SmRuSi (P4/nmm): theory against experiment

Lattice constant c
- expt.: 6.686 Å (diffraction)
- calculated, GGA-PBEsol: 6.677 Å
- calculated, GGA-PBE: 6.802 Å

Net moment
- expt.: 0.05 μB (saturation moment per atom, magnetization)
- calculated, TPSS: 2.014 μB/atom
- calculated, LDA: 2.063 μB/atom
- calculated, GGA-PBEsol: 2.02 μB/atom
- calculated, LDA (VWN): 2.001 μB/atom
- calculated, GGA-PBE: 2.025 μB/atom

Lattice constant a
- expt.: 4.183 Å (diffraction)
- calculated, GGA-PBE: 4.256 Å
- calculated, GGA-PBEsol: 4.204 Å